When AlV5 in Cmmm, #65 (pressure: 15 GPa) is calculated with HSE, the computed Eg is 0.00 eV.

When Cd3Se2Te in I-4m2, #119 is calculated with GGA-PBEsol, the cell volume per atom is 30.0 Å³/atom.

We ran GGA-PBEsol on Ag2TeI4 in I4/m (+1.6% biaxial strain in the (100) plane, other dimensions held) (remark: without LO-TO splitting) and found that its maximum zone-center phonon frequency (no LO-TO splitting) is 142 1/cm.

We ran r²SCAN on Ag4YBa in C2/m, #12 (remark: doubtful: two programs disagree under PBEsol) and found that its unit-cell edge length b is 8.656 Å and its lattice parameter c is 4.460 Å.

When ordered Cs0.5Rb0.5CdP in P4mm, #99 ((001)-plane biaxial strain: +1.6%) is calculated with PBEsol0+SOC, the cell volume per atom is 28.2 Å³/atom.

We ran HSE on Ni4Pt4FeMn in P2/m, #10 (remark: not the ground state) and found that its electronic DOS in a window of about ±0.4 eV centered on the Fermi energy is 0.424 states/eV per atom, its near-EF spin polarization is -22.74 %, its highest spin magnetic moment among all atomic sites is 4.009 μB and its enthalpy of mixing ΔH_mix from the R-3m end members FePt2Ni2 and MnPt2Ni2 is -9.916 meV per atom.

When VCdInBr6 in P312, #149 is calculated with GGA-PBEsol, the formation energy is -0.92 eV atom⁻¹.

When Ga2ZrMg in P4/mmm, #123 is calculated with MACE-MPA-0 (machine-learned potential), the formation energy is -0.46 eV atom⁻¹.

In the lab, unstrained HfSiO4 (amorphous) shows a band gap of 6.0 eV. When hafnon (hafnium silicate) (under +4.5% shear between [110] and [001]) is calculated with RS-DDH, the computed Eg is 7.94 eV.

When Pt4Ru2Sc3Zr3 in I4/mmm, #139 is calculated with SG4, the electronic DOS in a window of about ±0.4 eV centered on the Fermi energy is 0.633 states/eV per atom.

We ran GGA-PBEsol on AlAu in Cm and found that its electronic DOS in a window of about ±0.2 eV centered on the Fermi energy is 0.282 states/eV per atom, its polarization-averaged intraband plasma energy is 5.957 eV and its ρ × λ (directional average) is 13.17 10⁻¹⁶ Ω m².

We ran r²SCAN on TaPO5 in P4/nmm, #129 and found that its unit-cell parameter a is 6.453 Å, its lattice parameter c is 3.997 Å, its crystal density is 5.825 g/cc, its mean NN distance is 1.609 Å, its d_min(O–first shell) is 1.527 Å and its distance from O to its farthest first-shell neighbor is 1.812 Å.

When MoBiAs in C2/m is calculated with GGA-PBEsol, the cell volume per atom is 22.0 Å³/atom.

When MgLi2Br4 in Cmmm, #65 (under +2.25% shear between [100] and [001]) is calculated with LAK, the computed minimum direct band gap is 5.585 eV.

When Cs2ZnF4 in I4/mmm is calculated with r²SCAN, the cell volume per atom is 18.9 Å³/atom.

We ran optB88-vdW on RbAg2AuS2 in C2/m (-1.6% biaxial strain in the (010) plane) (remark: doubtful: it relaxed to a cell whose proportions differ from the given one's by over 8%) and found that its cell volume per atom is 27.0 Å³/atom.

When Nb5Mo3 in P4/mmm (at 6 GPa) is calculated with GGA-PBEsol, the lowest zone-centre optic mode frequency (negative when imaginary) is 61.59 1/cm.

We ran PBEsol+DMFT on Pd3W in I4/mmm, #139 (pressure: 5 GPa) and found that its largest local d moment surviving at long times in the paramagnet is 0.023 μB, its largest unscreened (instantaneous) d-shell local moment is 0.794 μB and its effective mass enhancement is 1.016.

We ran OFR2 on CuAu in Pm-3m, #221 and found that its electronic DOS in a window of about ±0.2 eV centered on the Fermi energy is 0.300 states/eV per atom.

In experiments on ZnS (10-layer polytype, P63mc), the volume is 19.76 Å³/atom (diffraction). When 6H-zinc sulfide in P63mc, #186 is calculated with GGA-PBEsol, the cell volume per atom is 19.2 Å³/atom.

When Au3K2Cs in P4/mmm, #123 is calculated with TASK, the computed minimum direct band gap is 2.621 eV.

When Sn3SiO8 in Immm is calculated with B3LYP+SOC, the computed Eg is 3.67 eV.

Experimentally, Ge (diamond, Fd-3m) at ambient pressure has a thermal conductivity of 60.2 W/(m K) (300 K). We ran r²SCAN on germanium-I (pressure: 3 GPa) and found that its lattice thermal conductivity (κxx + κyy + κzz)/3 at 300 K is 67.72 W m-1 K-1 and its orientation-averaged phonon thermal conductivity at 300 K for isotopically pure material is 76.94 W m-1 K-1.

As measured, LuTaO4 (P2/c) has a volume of 11.92 Å³/atom (diffraction). We ran SCAN on lutetium tantalate in I-4m2, #119 and found that its cell volume per atom is 14.2 Å³/atom.

When Mg4Cd2TeSe5 in P1 (+2% uniaxial strain along [001]) is calculated with MACE-MPA-0 (machine-learned potential), the energy difference ΔE with respect to the unstrained lattice is 1.597 meV per atom and the uniaxial stress (tension positive) is 0.888 GPa.

When IrTi2Mg in Fm-3m, #225 is calculated with r²SCAN, the cell volume per atom is 15.9 Å³/atom.

We ran PET-OMat-S (machine-learned potential) on WNi6Zn in P4/mmm (+2% biaxial strain in the (001) plane, other dimensions held) and found that its lowest zone-centre optic mode frequency (negative when imaginary) is 121.8 1/cm.

We ran AM05 on PdCuAl2 in Fm-3m and found that its cell volume per atom is 13.5 Å³/atom.

When magnesium hexafluorogermanate in Fm-3m, #225 is calculated with r²SCAN, the crystal density is 3.277 g/cc, the mean NN distance is 1.815 Å, the unit-cell parameter a is 7.533 Å and the Ge-site bond length averaged over the 6 nearest neighbours is 1.793 Å.

We ran HSE on Pb2Sn2S3Se in R-3m and found that its computed Eg is 0.22 eV.

We ran rSCAN on TlPF4 in C2 and found that its computed Eg is 4.29 eV.

When SrLiNaBr4 in Cm, #8 (pressure: 2 GPa) is calculated with GGA-PBEsol, the lowest zone-centre optic mode frequency (negative when imaginary) is 37.58 1/cm.